Simulation summary

## In4SbPBi2 [I-4]
PBEsol results
average volume per atom: 33 Å³/atom

## InP
r²SCAN+SOC results
average volume per atom: 26 Å³/atom
expt.: volume = 25.03 Å³/atom (diffraction)

## H4PbNCl3 [R3]
r²SCAN+SOC results
average volume per atom: 20 Å³/atom

## LaY3Sb2Se2 [Pm], -1.5% biaxial strain parallel to (100)
PBEsol results
average volume per atom: 27 Å³/atom

## Ba3Be3AsP2H3 [R3]
BLYP results
average volume per atom: 19 Å³/atom

## CuSnBi [F-43m], at 3 GPa
PBEsol results
average volume per atom: 23 Å³/atom

## TiAuIn [F-43m]
SCAN results
average volume per atom: 20 Å³/atom

## SrAg2Au [R3m]
PBEsol results
average volume per atom: 24 Å³/atom

## Pb6ZnSe7 [I4/mmm]
r2SCAN results
average volume per atom: 29 Å³/atom

## BaMgIn3 [I-4m2], -0.5% biaxial strain parallel to (001)
PBEsol results
average volume per atom: 28 Å³/atom

## 4H-Ge
Tersoff (force field) results
average volume per atom: 23 Å³/atom
expt.: Ge (Fd-3m): volume = 22.63 Å³/atom (298 K, diffraction)

## CuAlS2 [R-3m]
LDA+U results
average volume per atom: 18 Å³/atom
expt.: CuAlS2 (I-42d): volume = 18.38 Å³/atom (diffraction)

## MgCdPt2O6 [R3]
MACE-MPA-0+D3(BJ) (machine-learned potential) results
average volume per atom: 11 Å³/atom

## LiAgTa2Se6 [R3]
LDA results
average volume per atom: 21 Å³/atom

## Na2PdClBr3 [Amm2]
r2SCAN results
average volume per atom: 27 Å³/atom

## Ga2AlAsSb2 [P3m1]
LAK results
average volume per atom: 28 Å³/atom

## Sc5AgSe8 [F-43m]
B1WC results
average volume per atom: 25 Å³/atom

## CsMgAgS2 [Cmme], +3% biaxial strain in the (010) plane
HSE06 results
average volume per atom: 30 Å³/atom

## Ga5P4Sb [Imm2], +1% biaxial strain parallel to (100)
GFN1-xTB (tight binding) results
average volume per atom: 24 Å³/atom

## Ta8Al [I4/mmm], +1% biaxial strain parallel to (001)
r²SCAN+SOC results
average volume per atom: 18 Å³/atom

## AuBiOSe [P4/nmm]
LDA results
average volume per atom: 18 Å³/atom

## Hf4InGaN2 [P-6m2]
r²SCAN-L results
average volume per atom: 16 Å³/atom

## Pt4Pd6LiAu [I4/mmm]
HSE06 results
average volume per atom: 15 Å³/atom

## Ga2AlP2Sb [I-4m2], at 3 GPa
TM results
average volume per atom: 22 Å³/atom

## CaMn2O8 [P-3m1]
r²SCAN+D3(BJ) results
average volume per atom: 14 Å³/atom

## HgTe [F-43m], +2% uniaxial strain along [111]
optPBE-vdW results
average volume per atom: 38 Å³/atom
expt.: unstrained HgTe (F-43m): volume = 33.70 Å³/atom (diffraction)

## LaAu [Cmcm]
vdW-DF results
average volume per atom: 29 Å³/atom

## ZrTi3S8 [R-3m], at 3 GPa
TM results
average volume per atom: 19 Å³/atom

## CaSnTe2 [C2/m]
r²SCAN-L results
average volume per atom: 32 Å³/atom

## Ge7Sn3 [Imm2]
LDA results
average volume per atom: 25 Å³/atom

## MgIn4As4Se [R3m]
r2SCAN results
average volume per atom: 28 Å³/atom

## ScZrRuFe [F-43m]
HSE06 results
average volume per atom: 16 Å³/atom